Simulation summary

With rVV10, we obtain for NbNiAg (space group P63/mmc) a volume of 15.5 Å3/atom. With DFT-r2SCAN, we obtain for La2SnN (space group R-3m) a volume of 25.3 Å3/atom. With DFT (LDA), we obtain for SnSi5 (space group P2/m) a volume of 21.6 Å3/atom. Calculations on C-type Lu2Si2O7 with DFT (LDA) yield a volume of 12.3 Å3/atom. In the lab, Lu2Si2O7 (C2/m) shows a volume of 12.51 Å³/atom (293 K, diffraction). Calculations on BaHN (space group I4mm) with DFT-PBEsol yield a volume of 17.0 Å3/atom. With DFT-PBEsol, we obtain for CuAgCdSiTe4 (space group I-4) a volume of 28.8 Å3/atom. Calculations on Cu2CoCrO4 (space group C2/m) (+1.2% biaxial strain parallel to (001)) with DFT-PBEsol yield a volume of 10.2 Å3/atom. Calculations on Zr3IrCuNiAl3 (space group P-6) with DFT-r2SCAN yield a volume of 16.6 Å3/atom.